First-principles data

When VF3 (R-3c) is measured, the volume is 12.95 Å³/atom (diffraction). r2SCAN predicts that VF3 [R-3c] has a volume of 12 Å³/atom.

PBEsol gives Ga$_6$AsP$_3$N$_2$ [P1] a volume of 17 Å³/atom.

Measurements on SiO2 (Cc) find a volume of 14.65 Å³/atom (diffraction). Vashishta (force field) gives silicon dioxide [Cc] a volume of 14 Å³/atom.

In the lab, HfO2 (P21/c) shows a volume of 11.53 Å³/atom (diffraction). r2SCAN gives monoclinic hafnium dioxide [P2$_1$/c] a volume of 11 Å³/atom.

PBE+D3(BJ) gives InGaSSe [Pm] a volume of 25 Å³/atom.

rigid-ion Morse (force field) gives SiGe$_3$O$_8$ [P3m1] a volume of 20 Å³/atom.

PET-OMat-S (machine-learned potential) predicts that Sc$_2$Al [P6$_3$/mmc] has a volume of 21 Å³/atom.

SevenNet-0+D3(BJ) (machine-learned potential) predicts that NaMo3Se3 [P63/m] has a volume of 20 Å³/atom.

In the lab, HfSiO4 (I41/amd) shows a volume of 10.73 Å³/atom (diffraction). MACE-MPA-0+D3(BJ) (machine-learned potential) predicts that hafnium orthosilicate [P6$_3$mc] has a volume of 23 Å³/atom.

As measured, PbSiO3 (P2/c) has a volume of 14.79 Å³/atom (diffraction). SevenNet-0 (machine-learned potential) predicts that lead(II) metasilicate [Pm$\bar{3}$m] has a volume of 11 Å³/atom.

In the lab, Al2O3 (R-3c) shows a volume of 8.47 Å³/atom (diffraction). PBEsol gives aluminium oxide [R3m] a volume of 9 Å³/atom.

In the lab, HfN (Fm-3m) shows a volume of 11.53 Å³/atom (diffraction). MS2 predicts that rock salt hafnium mononitride has a volume of 11 Å³/atom.